In the lab, C20H8S2 (P21/c) at ambient pressure shows a volume of 10.75 Å³/atom (173 K, diffraction).
Task: estimate the r2SCAN+D3(BJ)-ATM result for C20H8S2 in P21/c (at 1.5 GPa).
Answer: V/N 9.7 Å³/atom